Calculated properties

rVV10 run on 1T-TaSe2, -1% uniaxial strain parallel to [1-100] finished: average volume per atom = 22.6 Å³/atom; vs measured: unstrained TaSe2 (P63/mmc): volume 21.58 Å³/atom (diffraction)
PET-MAD-S 1.6 (machine-learned potential) run on trigonal Zn2CdS2Se (P3m1) finished: enthalpy of formation = -0.65 eV per atom
r2SCAN run on rhombohedral InGa5BAs7 (R3m), -1.5% uniaxial strain parallel to [0001] finished: average volume per atom = 22.1 Å³/atom
MS-B86bl run on CuInTe2 (R3m) finished: D(E) averaged from about 0.2 eV below to about 0.2 eV above EF = 0.119 states/eV per atom
HSE06+D3(BJ) run on trigonal TiSn3SSe7 (P3m1) finished: calculated bandgap energy = 0.69 eV
rMS-RPBEl run on tetragonal ScPdCuGe2 (I-4m2) finished: average volume per atom = 16.5 Å³/atom
PBEsol+DMFT run on tetragonal TaRu5Al4 (P4/mmm) finished: largest paramagnetic-state d-shell local moment at long times = 0.154 μ_B, highest instantaneous on-site magnetic moment of the d electrons = 1.454 μ_B, m*/m_band = 1.189
HSE06 run on rhombohedral CuSiPS (R3m) finished: calculated min. direct gap = 1.844 eV, harmonic average of the effective mass of holes over crystal directions = 0.467 mₑ
SG4 run on tetragonal TaNb2Rh3 (P4/mmm) finished: min. optical phonon freq. at Γ (imag. as negative) = 82.01 cm^-1
r²SCAN-L run on trigonal Ta2Mo2S7Se (P3m1) finished: D(E) averaged from about 0.4 eV below to about 0.4 eV above EF = 0.341 states/eV per atom
LC-ωPBE run on trigonal AlBP2 (P3m1), under an applied pressure of 5 GPa finished: average volume per atom = 14.9 Å³/atom
PET-OMat-S (machine-learned potential) run on tetragonal WIr2Ga (P4/mmm) (remark: without LO-TO splitting) finished: highest optical phonon frequency at Γ = 228 cm^-1
r²SCAN+D3(BJ)-ATM run on orthorhombic Ca2ThS4 (Cmmm) finished: average volume per atom = 27.0 Å³/atom
PET-MAD-S 1.6+D3(BJ) (machine-learned potential) run on monoclinic ordered HfS1.5Se0.5 (Pm), under biaxial strain of -2.25% in the (100) plane finished: average volume per atom = 22.3 Å³/atom
HSE06 run on tetragonal ordered Ta0.75Nb0.25W (P4/mmm) finished: enthalpy of formation = -0.08 eV per atom
PET-OMat-S (machine-learned potential) run on Ba2PbSnSe3S (Pm) finished: min. optical phonon freq. at Γ (imag. as negative) = 27.38 cm^-1
r2SCAN run on tetragonal La4Rh4PbSi3 (I4mm) (remark: without LO-TO splitting) finished: highest optical phonon frequency at Γ = 315 cm^-1
MACE-MPA-0 (machine-learned potential) run on orthorhombic MgZn4SeTe4 (Imm2), +1.2% uniaxial strain parallel to [001] finished: average volume per atom = 29.6 Å³/atom
PBEsol run on tetragonal Pd3Al (P4/mbm) finished: ρ(300 K) = 12.3 micro-ohm cm
vdW-DF3-opt2 run on monoclinic K2NaSc3Se6 (Cm) (remark: doubtful: it includes the strain energy of another functional's geometry) finished: enthalpy of formation = -1.68 eV per atom
PBEsol run on monoclinic NaSbTi2O6 (C2/m) (remark: without LO-TO splitting) finished: highest optical phonon frequency at Γ = 808 cm^-1
r2SCAN run on rhombohedral Ca2Pt3Si (R-3m) finished: D(E) averaged from about 0.2 eV below to about 0.2 eV above EF = 0.438 states/eV per atom, ħω_p (directional average) = 4.935 eV, in-plane Drude plasma frequency = 3.988 eV, ħω_p,c = 6.424 eV, directionally averaged resistivity–mean free path product = 13.39 10⁻¹⁶ Ω m², basal-plane ρλ = 19.21 10⁻¹⁶ Ω m²
PBEsol run on trigonal ScCu3Ga2O6 (P-3m1) finished: average volume per atom = 11.5 Å³/atom
N12-SX run on B2 CoGa, under biaxial strain of +2% in the (111) plane finished: D(E) averaged from about 0.2 eV below to about 0.2 eV above EF = 0.258 states/eV per atom, mean Fermi velocity ⟨vF⟩ = 4.747 10⁵ m/s, elastic strain energy = 10.31 meV/atom, mean biaxial stress (tension positive) = 7.468 GPa